## ZrVN2 (R-3m)
PET-OMAD-S (machine-learned potential) results
softest optical mode frequency at q = 0 (negative if unstable): 84.39 1/cm

## GaAlNP (Pmm2)
PET-MAD-S 1.6 (machine-learned potential) results
E$_{form}$: -0.62 eV per atom

## zinc-blende AlP (F-43m), -1.5% biaxial strain in the (001) plane
DFT (PBEsol) results
K$_0$: 92 GPa
measured: unstrained AlP (F-43m): bulk modulus 95 GPa

## CsCl-type AgMg
DFT (PBEsol) results
electron-phonon coupling strength λ: 0.232
electron mean free path λ (300 K): 25.43 nm

## ILi (No. 225), under uniaxial strain of +2% in the [001] direction
PBE+SOC results
atomic volume: 27.6 Å3/atom
measured: unstrained ILi (Fm-3m): volume 27.00 Å³/atom (diffraction)

## B$_6$MgY$_2$ (No. 166)
revPBE results
remark: doubtful: it includes the strain energy of another functional's geometry
alloy formation enthalpy from the P6/mmm parent compounds YB$_2$ and MgB$_2$: 29.04 meV/atom

## NiSe (No. 194), same cell size and shape as NiS
DFT (PBEsol) results
Debye temperature Θ$_D$ from the average sound velocity: 310.9 K

## AuInPdSb (No. 156)
PET-OMAD-S (machine-learned potential) results
isotropic shear modulus μ (Hill approximation): 24.99 GPa
Young's modulus E in the Hill approximation: 69.11 GPa
C11: 115.8 GPa
C12: 89.89 GPa
C13: 77.65 GPa
C33: 169.9 GPa

## BaPbSe$_2$ (No. 123)
DFT (PBEsol) results
isotropic shear modulus μ (Hill approximation): 22.73 GPa
Young's modulus E in the Hill approximation: 58.45 GPa
Poisson's ratio (Hill): 0.285
aggregate compressional wave velocity V$_P$: 3.405 km/s
isotropic aggregate V$_S$: 1.866 km/s
Debye temperature Θ$_D$ from the average sound velocity: 195.2 K

## rock-salt CaTe
DFT (PBEsol) results
Poisson's ratio (Hill): 0.240
aggregate compressional wave velocity V$_P$: 4.093 km/s
isotropic aggregate V$_S$: 2.394 km/s
Debye temperature Θ$_D$ from the average sound velocity: 251.3 K

## MgS (No. 225), same cell size and shape as MgSe
r2SCAN+D3(BJ) results
theoretical E$_g$: 3.15 eV

## bcc V
DFT (PBEsol) results
N(E) within ~0.4 eV of E$_F$: 1.574 states/eV per atom

## rock-salt LaP, under uniaxial strain of -1.5% in the [001] direction
PBE+D3 results
N(E) within ~0.2 eV of E$_F$: 0.098 states/eV per atom
energy relative to the unstrained structure: 3.428 meV/atom
stress along the uniaxial loading direction (positive for tension): -2.696 GPa

## ordered Si$_{0.5}$Ge$_{0.25}$Sn$_{0.25}$ (No. 25)
DFT (PBEsol) results
atomic volume: 23.8 Å3/atom

## rock-salt NTi (No. 225), under uniaxial strain of -1.2% in the [110] direction
DFT (PBE) results
N(E) within ~0.2 eV of E$_F$: 0.427 states/eV per atom
average v$_F$: 6.921 10⁵ m/s
ħω_p (directional average): 7.637 eV
directionally averaged resistivity–mean free path product: 6.101 10⁻¹⁶ Ω m²
energy relative to the unstrained structure: 1.928 meV/atom
stress along the uniaxial loading direction (positive for tension): -5.365 GPa
measured: unstrained NTi (Fm-3m): plasma energy 7 eV

## AsMgNa (No. 129), (001) in-plane biaxial strain of -2%
TASK results
remark: doubtful
electron effective mass: 0.36 mₑ

## alpha-Ca, under an applied pressure of 2 GPa
PET-MAD-S 1.6 (machine-learned potential) results
atomic volume: 39.0 Å3/atom
measured: Ca (Fm-3m) at ambient pressure: volume 43.63 Å³/atom (299 K, diffraction)

## NaCl-type SeZn
HSE06+D3(BJ) results
theoretical E$_g$: 0.00 eV
measured: SeZn (cubic, F-43m): band gap 2.67 eV (300 K)

## LuBS3 (R-3c)
DFT (PBEsol) results
C33: 76.87 GPa
C44: 31.52 GPa
Poisson's ratio (Hill): 0.329
aggregate compressional wave velocity V$_P$: 4.918 km/s
isotropic aggregate V$_S$: 2.482 km/s
Debye temperature Θ$_D$ from the average sound velocity: 303.2 K

## PdTe$_2$ (No. 164), under uniaxial strain of -4.5% in the [11$\bar{2}$0] direction
DFT (PBEsol) results
intrinsic resistivity at 300 K: 17.0 micro-ohm cm
measured: unstrained PdTe2 (P-3m1): resistivity 23 μΩ cm (single crystal, 295 K, electrical transport)

## Mo$_3$Ti (No. 123)
PET-OMat-S (machine-learned potential) results
E$_{form}$: -0.10 eV per atom

## zinc-blende BP (F-43m), at 10 GPa
PET-OMAD-S (machine-learned potential) results
aggregate compressional wave velocity V$_P$: 11.03 km/s
isotropic aggregate V$_S$: 6.678 km/s
Debye temperature Θ$_D$ from the average sound velocity: 990.9 K
measured: BP (adamantine, F-43m) at ambient pressure: Debye temperature 975 K (single crystal)

## β-Sn (I41/amd)
DFT (PBEsol) results
remark: without LO-TO splitting
ω$_{max}$(Γ): 132 1/cm
measured: highest zone-centre phonon 126.6 cm⁻¹ (β-Sn, Γ5 mode, zero-pressure value of fit to pressure data, Raman spectroscopy)

## Ti (No. 191), -1.5% biaxial strain in (0001), no Poisson relaxation
PET-OMat-S (machine-learned potential) results
energy relative to the unstrained structure: 6.978 meV/atom
mean biaxial stress (tension positive): -4.523 GPa